Simulation summary

Formula, Space group, Theory, "B_R (300 K, r2SCAN) [GPa]", measured
trigonal trimagnesium diarsenide, -, "r2SCAN, Reuss's bound at 300 K", 55, -
ferruccite (sodium borofluoride), -, "r2SCAN, Reuss's bound at 300 K", 22, -
disilver telluride (Ag2Te), "P212121, #19", "r2SCAN+rVV10, Reuss's bound at 300 K", 56, "Ag2Te (monoclinic beta-Ag2Te, P21/c): bulk modulus 66.48 GPa (powder, 300 K, high-pressure XRD)"
caesium hexafluorogermanate (Cs2GeF6), "Fm-3m, #225", "r2SCAN+rVV10, Reuss's bound at 300 K", 17, -